DFT results

SevenNet-l3i5 (machine-learned potential) gives Ni2 Si1 V1 (Fm-3m) (remark: without LO-TO splitting) a highest-frequency Γ mode without LO–TO splitting of 266 cm-1.

PBEsol predicts that Pb3 Y1 (Pm-3m) (remark: without LO-TO splitting) has a highest-frequency Γ mode without LO–TO splitting of 124 cm-1.

MACE-MPA-0+D3(BJ) (machine-learned potential) predicts that Al1 Ga1 In2 Se6 (Cm) (remark: without LO-TO splitting) has a highest-frequency Γ mode without LO–TO splitting of 270 cm-1.

rigid-ion Morse (force field) gives Ge1 O8 Si1 Sn2 (C2/m) (remark: without LO-TO splitting) a highest-frequency Γ mode without LO–TO splitting of 929 cm-1.

PBE gives Fe1 N1 Na1 (P63mc) (biaxially strained by +0.5% in the (10-10) plane) (remark: without LO-TO splitting) a highest-frequency Γ mode without LO–TO splitting of 666 cm-1.

Tersoff (force field) gives ordered Ge0.75Si0.25 (C2/m) (biaxially strained by +0.8% in the (100) plane) (remark: without LO-TO splitting) a highest-frequency Γ mode without LO–TO splitting of 475 cm-1.

As measured, unstrained IrO2 (rutile, P42/mnm) has a highest zone-centre phonon of 752 cm⁻¹ (Raman scattering). PBEsol predicts that rutile iridium oxide (biaxially strained by +0.75% in the (001) plane) (remark: without LO-TO splitting) has a highest-frequency Γ mode without LO–TO splitting of 743 cm-1.

PET-OMat-S (machine-learned potential) gives As1 B1 In1 N1 (R3m) (remark: without LO-TO splitting) a highest-frequency Γ mode without LO–TO splitting of 921 cm-1.

In the lab, unstrained SiC (3-layer polytype, F-43m) shows a highest zone-centre phonon of 795 cm⁻¹ (Raman). MACE-MPA-0 (machine-learned potential) predicts that 4H-silicon carbide ([11-20] axis strained uniaxially by -2%) (remark: without LO-TO splitting) has a highest-frequency Γ mode without LO–TO splitting of 883 cm-1.

SevenNet-0 (machine-learned potential) gives ordered Ta0.5Nb0.5P (P-3m1) (remark: without LO-TO splitting) a highest-frequency Γ mode without LO–TO splitting of 347 cm-1.

Experiment gives SiO2 (P3121) a highest zone-centre phonon of 1157 cm⁻¹ (1.5 K, infrared reflectivity fit). SevenNet-l3i5+D3(BJ) (machine-learned potential) predicts that SiO2 (P3121) (remark: without LO-TO splitting) has a highest-frequency Γ mode without LO–TO splitting of 1123 cm-1.

In the lab, unstrained MoP (P-6m2) shows a highest zone-centre phonon of 409 cm⁻¹ (single crystal, Raman at room temperature). CHGNet 0.3.0 (machine-learned potential) predicts that molybdenum phosphide (P-6m2) (strained +1.12% in shear between [1-100] and [11-20]) (remark: without LO-TO splitting) has a highest-frequency Γ mode without LO–TO splitting of 268 cm-1.

MACE-MPA-0+D3(BJ) (machine-learned potential) predicts that TiNiGe half-Heusler (remark: without LO-TO splitting) has a highest-frequency Γ mode without LO–TO splitting of 251 cm-1.

PET-OMat-S (machine-learned potential) predicts that Cu6InBi (Pmm2) (remark: without LO-TO splitting) has a highest-frequency Γ mode without LO–TO splitting of 211 cm-1.

PET-OMat-S (machine-learned potential) predicts that RhCuAl2 (Fm-3m) (remark: without LO-TO splitting) has a highest-frequency Γ mode without LO–TO splitting of 297 cm-1.

PET-OMAD-S (machine-learned potential) gives Al1 Ga2 N4 Sc1 (Cmmm) (keeping the ScIn2AlN4 lattice) (remark: without LO-TO splitting) a highest-frequency Γ mode without LO–TO splitting of 543 cm-1.

PW91 gives MgPbZn3S5 (R3m) (remark: without LO-TO splitting) a highest-frequency Γ mode without LO–TO splitting of 375 cm-1.

PBEsol gives Al2 Ga1 N4 Y1 (P-42m) (remark: without LO-TO splitting) a highest-frequency Γ mode without LO–TO splitting of 694 cm-1.

Experiment gives unstrained Ge (4-layer polytype, P63/mmc) a highest zone-centre phonon of 299 cm⁻¹ (powder, Raman). PET-OMAD-S (machine-learned potential) predicts that hexagonal-diamond germanium ([11-20] axis strained uniaxially by +1%) (remark: without LO-TO splitting) has a highest-frequency Γ mode without LO–TO splitting of 283 cm-1.

SevenNet-l3i5 (machine-learned potential) gives C5 Si3 (P-43m) (biaxially strained by -0.75% in the (001) plane) (remark: without LO-TO splitting) a highest-frequency Γ mode without LO–TO splitting of 858 cm-1.

PET-OMat-S+D3(BJ) (machine-learned potential) gives In2Al3As4Sb (R3m) (remark: without LO-TO splitting) a highest-frequency Γ mode without LO–TO splitting of 366 cm-1.

PET-OMat-S+D3(BJ) (machine-learned potential) predicts that ordered GaP0.2As0.8 (Cm) (remark: without LO-TO splitting) has a highest-frequency Γ mode without LO–TO splitting of 351 cm-1.

PET-OMAD-S (machine-learned potential) gives As8 B1 In7 (Pmm2) (remark: without LO-TO splitting) a highest-frequency Γ mode without LO–TO splitting of 535 cm-1.

PBEsol predicts that a nanosheet of Sb2 Se1 Te2 (uniaxially strained by +1% along a shortest lattice vector) (remark: without LO-TO splitting) has a highest-frequency Γ mode without LO–TO splitting of 185 cm-1.